First-principles data

With PBEsol, we obtain for ZrGeSi<sub>2</sub>N<sub>4</sub>O<sub>2</sub> (P1, triclinic) a calculated band-gap energy of 3.32 eV.

Calculations on the Ni<sub>2</sub>Cu<sub>3</sub>(110) surface (I4/mmm, tetragonal) (5.3-Å-thick slab) with PBEsol yield an E<sub>surf</sub> of 2.20 J/m².

With r2SCAN, we obtain for neutral antisite germanium on the carbon sublattice in SnGeCSi<sub>5</sub> (P1, triclinic) (supercell of 32 atoms) an avg. 1NN radial relaxation around the defect (+ outward, − inward) of 0.368 angstrom and a largest displacement of a host atom of 0.374 angstrom.

With PW91, we obtain for substitutional tellurium on the antimony site (site 2 of 5) in Al<sub>6</sub>Sb<sub>5</sub>As (Pm, monoclinic) (1/10 substitution) a calculated maximum bandgap in the neighbourhood of the Fermi energy of 0.793 eV and a calculated electronic gap between occupied and empty levels of 0.000 eV.

With PBEsol, we obtain for RuFe2Ni (P4/mmm) a ΔE<sub>f</sub> of 0.16 eV atom⁻¹.

With PBE, we obtain for the (010) surface of PtPdSi2 (Pmc21) (6.1 Å film) a WF of 4.88 eV.

Calculations on neutral antisite aluminum on the copper sublattice in RhCuAl<sub>4</sub> (I422, tetragonal) (24-atom supercell, elemental reference states) with SevenNet-0 (machine-learned potential) yield an energy of formation of 0.39 eV.

With PBE, we obtain for a sheet of WMoSe4 an EA of 3.59 eV.

With B3LYP, we obtain for ordered Zr<sub>0.5</sub>Ti<sub>0.5</sub>O<sub>2</sub> (Cmmm, orthorhombic) a calculated band-gap energy of 3.97 eV. When Zr0.5Ti0.5O2 (alloy, Pbcn) is measured, the band gap is 3.65 eV (diffuse reflectance at room temperature).

With PW91, we obtain for a neutral vacancy on the scandium sublattice (site 2 of 2) in Sc<sub>2</sub>Zn<sub>2</sub>InGaO<sub>8</sub> (Cm, monoclinic) (supercell of 28 atoms) a total spin moment per cell of 3 μB and a largest local magnetic moment (spin contribution) of 0.393 μB.

With PBEsol, we obtain for the ordered CdS<sub>0.5</sub>Se<sub>0.5</sub>(100) surface (Pmn2<sub>1</sub>, orthorhombic) (4.2-Å-thick slab) an EA of 3.85 eV.

With r2SCAN, we obtain for Hf<sub>2</sub>ScN<sub>3</sub> (Immm, orthorhombic) (remark: doubtful: it includes the strain energy of another functional's geometry) a ΔE<sub>f</sub> of -2.13 eV atom⁻¹.

With LDA, we obtain for neutral hydrogen at an interstitial site in alpha-trilithium nitride (Li-rich chemical potentials, 32 atoms per supercell, biaxial ε<sub>∥</sub> = +1% in (0001)) (remark: doubtful: it includes the strain energy of another functional's geometry) an energy of formation of 0.08 eV.

Calculations on the CaF2-type cobalt disilicide(110) surface (5.7-Å-thick slab) with PBE yield a density of states N(E) averaged over approximately E<sub>F</sub> ± 0.2 eV of 0.494 states/eV per atom.

With PBE+D3(BJ), we obtain for HfZrN<sub>2</sub>I<sub>2</sub> (R3m, rhombohedral) a calculated maximum bandgap in the neighbourhood of the Fermi energy of 0.785 eV and a calculated electronic gap between occupied and empty levels of 0.785 eV.

Calculations on a 2D sheet of silver(I) nitrite (Imm2, orthorhombic) (3 ML) with PBE0@PBE yield a calculated smallest valence-to-conduction band gap at the same k-point of 3.612 eV.

With PBE, we obtain for a (11-20)-oriented slab of CrNiTe<sub>2</sub> (approx. thickness 8 Å, Se instead of the outermost Te) a net magnetic moment μ of 0.68 μ_B/atom.

With GW (G0W0 from PBE), we obtain for AlIn<sub>2</sub>GaAs<sub>2</sub>P<sub>2</sub> (Cmm2, orthorhombic) a calculated band-gap energy of 1.28 eV.

Calculations on Cr substituting for Mo in W3Mo2 (I4/mmm) (1 in 10) with PBEsol yield a unit cell dimension a of 3.136 angstrom, a length of lattice vector c of 15.66 angstrom, an avg. dopant–NN distance (8 neighbors) of 2.687 angstrom and a lattice volume change on a per-atom basis of -0.921 %.

Calculations on neutral antisite tungsten on the niobium sublattice in NbWS<sub>2</sub>Se<sub>2</sub> (P-6m2, hexagonal) (24-atom supercell, elemental reference states) with PBE (remark: doubtful: it includes the strain energy of another functional's geometry) yield an energy of formation of 0.60 eV.

With PBE, we obtain for beta-Ge3N4 (P63/m) a static dielectric constant ε<sub>0</sub> of 10.3. In the lab, Ge3N4 (phase not stated) shows a static permittivity of 6.5 (film).

Calculations on the Hf<sub>4</sub>CP<sub>4</sub>(100) surface (I4/mmm, tetragonal) (9.1-Å-thick slab) with PBE yield an EA of 4.45 eV.

With PBE+D3(BJ), we obtain for a 2D sheet of MoAsF (R3m, rhombohedral) (2 ML) a cleaving energy of 0.47 J/m².

Calculations on orthorhombic NaO<sub>4</sub>Cl with RPBE+D3 yield a calculated band-gap energy of 5.52 eV.

Calculations on Sc2InN3 (P-3m1) with PBE yield a ΔE<sub>f</sub> of -1.12 eV atom⁻¹.

With HSE06@PBE, we obtain for a neutral vacancy on the sulfur sublattice in CdZnSSe (R3m, rhombohedral) (supercell of 28 atoms) a calculated maximum bandgap in the neighbourhood of the Fermi energy of 2.675 eV and a calculated electronic gap between occupied and empty levels of 2.675 eV. Experimentally, Cd0.5Zn0.5S0.5Se0.5 (wurtzite, P63mc) has a band gap of 2.45 eV (film, 300 K, optical transmission).

With PBEsol, we obtain for the (10-10) surface of HfMnGe (P-62m) (22.6 Å film) (remark: doubtful) a spin polarization ratio near the Fermi energy of -27.18 %.

Calculations on a 2D sheet of ordered WSe<sub>0.25</sub>S<sub>1.75</sub> (R3m, rhombohedral) (2 ML) with PBE+D3(BJ) (remark: doubtful) yield an ionization potential of 5.35 eV.

Calculations on a (111)-oriented slab of HfIr<sub>3</sub> (approximately 9 Å thick) with LDA yield a WF of 5.13 eV.

With MACE-MPA-0 (machine-learned potential), we obtain for ordered Mg<sub>0.6</sub>Zn<sub>0.4</sub>O (Immm, orthorhombic) an average volume per atom of 9.9 Å^3/atom.

With PBEsol, we obtain for the ordered Hf<sub>0.5</sub>Zr<sub>0.5</sub>O<sub>2</sub>(010) surface (Pmmn, orthorhombic) (7.1-Å-thick slab) an E<sub>surf</sub> of 1.15 J/m².

With PBE, we obtain for substitutional nitrogen on the oxygen site (site 4 of 6) in CdZn<sub>5</sub>O<sub>6</sub> (P3m1, trigonal) (1/18 substitution) a unit cell dimension a of 3.324 angstrom, a length of lattice vector c of 16.40 angstrom, an avg. dopant–NN distance (4 neighbors) of 1.961 angstrom and a lattice volume change on a per-atom basis of -0.207 %.